First-principles data

Crystal  Symmetry  Case  Functional  Remark  Mean atomic volume [Å³ per atom]  experiment
Li3NbO4  I4/mmm  at 9 GPa  PET-OMAD-S (machine-learned potential)  -  8.2  Li3NbO4 (C2/m) at ambient pressure: volume = 9.48 Å³/atom (300 K, diffraction)
LiTeF₆  Fm3̄m  -  DFT (PBEsol)  -  16.0  -
TiTaNbIr  F-43m  -1% biaxial strain in the (001) plane  r2SCAN meta-GGA  -  16.0  -
MgLi₂BrCl₃  Amm2  -  PET-OMat-S (machine-learned potential)  -  21.0  -
MnZrBa₂O₆  Fm3̄m  -  r2SCAN meta-GGA  not the ground state  13.2  -
Zn₂CdSe₂S  Cc  -  r2SCAN meta-GGA  -  23.5  -
Y₂Lu₃Mg  P4/mmm  -  rev-vdW-DF2  -  28.3  -
beta-MoGe2  I4/mmm  -  HSE12  -  14.7  MoGe2 (Pnma): volume = 15.65 Å³/atom (diffraction)
Co2Al2Ge  P-3m1  -  DFT (PBEsol)  -  13.2  -
AlAg₂Pd₂  Fmmm  -  DFT (PBEsol)  -  15.1  -
CuSn  Cmcm  -  PET-OMat-S (machine-learned potential)  -  18.9  CuSn (P63/mmc): volume = 19.33 Å³/atom (diffraction)
Ba2WAlO6  Fm-3m  -  LAK  -  12.8  -
Zr₂N₂Se  P6₃/mmc  at 4 GPa  SevenNet-0 (machine-learned potential)  -  15.3  -
RuLaGe  P6₃/mmc  -  DFT (PBEsol)  -  21.6  -
ZnCa₄Se₅  R3̄m  -  r2SCAN meta-GGA  -  24.6  -
AuPtCaSr  F4̄3m  -  DFT (PBEsol)  -  23.3  -
HgCs₂ClBr₃  Immm  +0.5% biaxial strain in the (100) plane  r²SCAN+rVV10+SOC  -  37.5  -
pyrite-type Bi₂Pt  -  -  DFT (PBEsol)  -  25.3  volume = 25.08 Å³/atom (diffraction)
LaScNi2Sn2  P-3m1  at 2 GPa  HISS  -  20.3  -
NiY2SiO6  R-3  -  DFT (PBEsol)  -  10.1  -
PbSO  P21212  -  r2SCAN meta-GGA  -  21.5  -
Cu₂CdMg₃  P4/mmm  -  DFT (PBEsol)  -  16.8  -
AgLi₃Ru₂Sc₆  I4mm  -  r2SCAN meta-GGA  -  19.5  -
Ni5Cd  P4/mmm  -  r2SCAN meta-GGA  -  11.9  -
BiLa₄AsSb₂  P2/m  -  HISS+SOC  -  33.9  -
AlMg₂AuTe₄  I4̄2m  at 1.5 GPa  rev-vdW-DF2  -  30.9  -
NaBaAgSnS4  I-4  at 2 GPa  PET-OMat-S (machine-learned potential)  -  25.1  -
Al₅NiLa₃  P6̄2m  -  SCAN  -  22.6  -
Ba₂STe  P4/mmm  -  MS0  -  39.0  -
AlIn₃N₂Sb₂  Cm  -  DFT (PBEsol)  -  21.5  -
Sn₃Ge₂C  I4̄m2  -1% uniaxial strain along [001]  HSE12s  -  23.7  -
Ga₂S₃  Pbcn  -  DFT (PBEsol)  -  17.4  Ga2S3 (Cc): volume = 21.34 Å³/atom (294 K, diffraction)